DFT results

| Crystal | Space group | System | Functional | Result | experiment |
|---|---|---|---|---|---|
| monoclinic Ba2AuIn3 | Cm, No. 8 | - | DFT (r2SCAN) | lattice constant a 11.91 Å; lattice constant b 5.067 Å; lattice constant c 8.382 Å; density 7.253 g/cm³; mean distance to the nearest neighbour 3.127 Å; β of the conventional cell 132.4 ° | - |
| SnP | I4mm | - | DFT (r2SCAN) | lattice constant a 3.835 Å; lattice constant c 6.079 Å; density 5.560 g/cm³; mean distance to the nearest neighbour 2.608 Å | a = 3.831, c = 5.963 Å, density 5.68 g/cm³ (GeP type, tetragonal, high-pressure phase quenched to ambient, powder X-ray diffraction) |
| FeGe | Pm-3m | - | DFT-PBEsol | lattice constant a 2.854 Å; density 9.179 g/cm³; mean distance to the nearest neighbour 2.471 Å; mean distance from Ge to its 8 nearest neighbours 2.471 Å | - |
| tetragonal Si2C | I-4m2, No. 119 | - | DFT (r2SCAN) | lattice constant a 3.302 Å; lattice constant c 14.36 Å; density 2.893 g/cm³; mean distance to the nearest neighbour 1.996 Å | - |
| trigonal B3GaP4 | P3m1, No. 156 | - | DFT (r2SCAN) | lattice constant a 3.337 Å; lattice constant c 11.28 Å; density 3.452 g/cm³; mean distance to the nearest neighbour 2.018 Å | - |
| FrBaF3 | Pm-3m | - | DFT (r2SCAN) | lattice constant a 5.073 Å; density 5.307 g/cm³; mean distance to the nearest neighbour 2.747 Å; mean distance from Ba to its 6 nearest neighbours 2.537 Å | - |
| Zn3SSeTe | Imm2 | - | hybrid DFT (HSE06) | lattice constant a 4.081 Å; lattice constant b 4.083 Å; lattice constant c 17.19 Å; density 5.041 g/cm³; mean distance to the nearest neighbour 2.461 Å; mean distance from Zn to its 4 nearest neighbours 2.497 Å | - |
| Ta3Cu2 | I4/mmm | at 4 GPa | DFT (r2SCAN) | lattice constant a 3.238 Å; lattice constant c 14.55 Å; density 14.58 g/cm³; mean distance to the nearest neighbour 2.656 Å; mean distance from the Ta site to its first shell of neighbours 2.910 Å | - |
| rhombohedral HgIn4As4Se | R3m, No. 160 | - | DFT (r2SCAN) | lattice constant a 4.328 Å; lattice constant c 53.12 Å; density 6.005 g/cm³; mean distance to the nearest neighbour 2.623 Å | - |
| Sr2AgZn | P4/mmm | - | DFT (r2SCAN) | lattice constant a 3.900 Å; lattice constant c 7.778 Å; density 4.892 g/cm³; mean distance to the nearest neighbour 3.368 Å | - |
| Sr2AuSb | Fm-3m | - | DFT (r2SCAN) | lattice constant a 7.889 Å; density 6.683 g/cm³; mean distance to the nearest neighbour 3.416 Å | - |
| tetragonal BSi2P | I-42d, No. 122 | - | hybrid DFT (HSE06) | lattice constant a 4.957 Å; lattice constant c 9.847 Å; density 2.689 g/cm³; mean distance to the nearest neighbour 2.081 Å; shortest distance from B to its first shell of neighbours 2.011 Å; longest distance from B to its first shell of neighbours 2.011 Å | - |
| trigonal CsPbGaCl6 | P312, No. 149 | - | DFT (r2SCAN) | lattice constant a 7.015 Å; lattice constant c 7.467 Å; density 3.248 g/cm³; mean distance to the nearest neighbour 2.566 Å | - |
| monoclinic FePS | P2_1/c, No. 14 | - | DFT (r2SCAN) | lattice constant a 5.499 Å; lattice constant b 5.489 Å; lattice constant c 5.543 Å; density 5.058 g/cm³; mean distance to the nearest neighbour 2.192 Å; β of the conventional cell 111.1 ° | density 4.84 g/cm³ (arsenopyrite type, 298 K, X-ray density) |
| monoclinic Cu2ZnSiS2Te2 | C2, No. 5 | - | hybrid DFT (HSE06) | lattice constant a 12.48 Å; lattice constant b 5.627 Å; lattice constant c 5.600 Å; density 5.038 g/cm³; mean distance to the nearest neighbour 2.325 Å; β of the conventional cell 115.2 ° | - |
| antifluorite Mg2Ge | Fm-3m, No. 225 | - | DFT (r2SCAN) | lattice constant a 6.367 Å; density 3.120 g/cm³; mean distance to the nearest neighbour 2.757 Å | a = 6.38 Å (antifluorite, 298 K), density 3.09 g/cm³ (cubic) |
| cubic HfIrSn | F-43m, No. 216 | - | DFT (r2SCAN) | lattice constant a 6.326 Å; density 12.84 g/cm³; mean distance to the nearest neighbour 2.739 Å | - |
| monoclinic Sc2BiTe | C2/m, No. 12 | - | DFT (r2SCAN) | lattice constant a 7.290 Å; lattice constant b 4.209 Å; lattice constant c 7.286 Å; density 6.719 g/cm³; mean distance to the nearest neighbour 2.970 Å; mean distance from Sc to its 6 nearest neighbours 2.976 Å | - |
| monoclinic TiMo2CN2 | Cm, No. 8 | - | DFT-PBEsol | lattice constant a 7.433 Å; lattice constant b 2.857 Å; lattice constant c 5.677 Å; density 7.900 g/cm³; mean distance to the nearest neighbour 2.137 Å; β of the conventional cell 102.6 ° | - |
| Rh5Pt | Cmmm | - | DFT (r2SCAN) | lattice constant a 3.822 Å; lattice constant b 11.47 Å; lattice constant c 3.823 Å; density 14.05 g/cm³; mean distance to the nearest neighbour 2.676 Å | - |
| Sb2O5 | Fdd2 | -2% biaxial strain in the (001) plane | DFT (r2SCAN) | lattice constant a 8.845 Å; lattice constant b 17.89 Å; lattice constant c 5.046 Å; density 5.383 g/cm³; mean distance to the nearest neighbour 1.911 Å; shortest distance from Sb to its first shell of neighbours 1.903 Å | unstrained Sb2O5 (C2/c): density 6.7 g/cm³ |
| BaAg2Br8 | I422 | +1% uniaxial strain along [110] | DFT-PBEsol | lattice constant a 7.647 Å; lattice constant c 11.77 Å; density 4.790 g/cm³; mean distance to the nearest neighbour 2.580 Å; shortest distance from Ag to its first shell of neighbours 2.512 Å; longest distance from Ag to its first shell of neighbours 2.519 Å | - |
| trigonal InGaBP3 | P3m1, No. 156 | - | hybrid DFT (HSE06) | lattice constant a 3.742 Å; lattice constant c 9.387 Å; density 4.205 g/cm³; mean distance to the nearest neighbour 2.202 Å; shortest distance from In to its first shell of neighbours 2.436 Å; longest distance from In to its first shell of neighbours 2.510 Å | - |
| wurtzite GaN | P6_3mc, No. 186 | - | DFT (r2SCAN) | lattice constant a 3.189 Å; lattice constant c 5.194 Å; density 6.080 g/cm³; mean distance to the nearest neighbour 1.949 Å; shortest distance from Ga to another atom 1.949 Å | a = 3.189, c = 5.182 Å (hexagonal, 300 K), density 6.1 g/cm³ (wurtzite, 300 K) |
| K2HfF4BrCl | Cm | at 1.5 GPa | DFT (r2SCAN) | lattice constant a 12.03 Å; lattice constant b 6.043 Å; lattice constant c 4.979 Å; density 4.121 g/cm³; mean distance to the nearest neighbour 2.267 Å; shortest distance from K to its first shell of neighbours 2.675 Å | - |
| monoclinic N | C2/c, No. 15 | at 8 GPa | rVV10 | lattice constant a 5.323 Å; lattice constant b 3.327 Å; lattice constant c 6.161 Å; density 1.840 g/cm³; mean distance to the nearest neighbour 1.102 Å; shortest distance from N to its first shell of neighbours 1.102 Å | N (solid) at ambient pressure: density 1.03 g/cm³ (solidified gas) |
| spinel ZnGa2O4 | Fd-3m, No. 227 | - | hybrid DFT (HSE06) | lattice constant a 8.336 Å; density 6.165 g/cm³; mean distance to the nearest neighbour 1.980 Å; shortest distance from Ga to its first shell of neighbours 1.990 Å; longest distance from Ga to its first shell of neighbours 1.990 Å | a = 8.32 Å (spinel), density 6.1544 g/cm³ |
| IrRhPt10 | C2/m | +1.5% biaxial strain in the (001) plane | DFT (r2SCAN) | lattice constant a 7.942 Å; lattice constant b 7.944 Å; lattice constant c 6.118 Å; density 20.43 g/cm³; mean distance to the nearest neighbour 2.750 Å; shortest distance from Ir to its first shell of neighbours 2.744 Å | - |
| LiRuF6 | P312 | - | hybrid DFT (HSE06) | lattice constant a 4.953 Å; lattice constant c 4.656 Å; density 3.727 g/cm³; mean distance to the nearest neighbour 1.885 Å | - |
| Pb2Sn2SeTe3 | R3m | -0.5% biaxial strain in the (0001) plane | hybrid DFT (HSE06) | lattice constant a 4.460 Å; lattice constant c 44.59 Å; density 7.221 g/cm³; mean distance to the nearest neighbour 3.092 Å; shortest distance from Se to its first shell of neighbours 2.964 Å; longest distance from Se to its first shell of neighbours 3.212 Å | - |
| hexagonal Zr3CoPtNiAl3 | P-6, No. 174 | - | DFT (r2SCAN) | lattice constant a 7.028 Å; lattice constant c 3.442 Å; density 7.526 g/cm³; mean distance to the nearest neighbour 2.563 Å | - |
| trigonal Li2ThBr6 | P-31m, No. 162 | - | r²SCAN+D3(BJ) | lattice constant a 6.930 Å; lattice constant c 6.357 Å; density 4.555 g/cm³; mean distance to the nearest neighbour 2.769 Å | - |